Calculated properties

DFT-r2SCAN gives orthorhombic ZrRuSi [Ima2] a cell volume per atom of 15.8 Å^3/atom. Measurements on ZrRuSi (P-62m) find a volume of 15.78 Å³/atom (diffraction).
DFT-PBEsol predicts that YO2 [Fm-3m] has an optical reflectance for 589 nm light of 61.63 %, a RI at 589 nm of 0.428, a 589 nm extinction coefficient of 1.557, a RI at 193 nm of 2.281 and a 193 nm extinction coefficient of 0.141.
DFT-r2SCAN gives tetragonal Au<sub>4</sub>Ag<sub>4</sub>Ge [I4/mmm] a B<sub>0</sub> of 119 GPa.
DFT-HSE06 predicts that tetragonal Zr<sub>4</sub>FeCu<sub>3</sub> [P4/mmm] (remark: doubtful: the result may have an error that comes from the set-up or the analysis) has a min. optical phonon freq. at Γ (imag. as negative) of -399.5 cm⁻¹.
PET-MAD-S 1.6 (machine-learned potential) gives orthorhombic SrB<sub>2</sub>S<sub>4</sub> [Cccm] a formation energy per atom of -1.17 eV per atom.
PET-OMat-S (machine-learned potential) gives orthorhombic Pd<sub>2</sub>B [Pnnm] (-1.6% axial strain in the [010] direction) a cell volume per atom of 12.9 Å^3/atom. Experimentally, unstrained Pd2B (Pnnm) has a volume of 12.47 Å³/atom (diffraction).
TM gives rhombohedral Sn<sub>2</sub>HfGeO<sub>6</sub> [R3] (remark: doubtful: it includes the strain energy of another functional's geometry) a formation energy per atom of -2.10 eV per atom.
MACE-MPA-0 (machine-learned potential) gives orthorhombic ordered NiSn<sub>0.25</sub>Si<sub>0.75</sub> [Cmm2] (remark: doubtful: it relaxed to a cell whose proportions differ from the given one's by over 8%) a formation energy per atom of -0.23 eV per atom.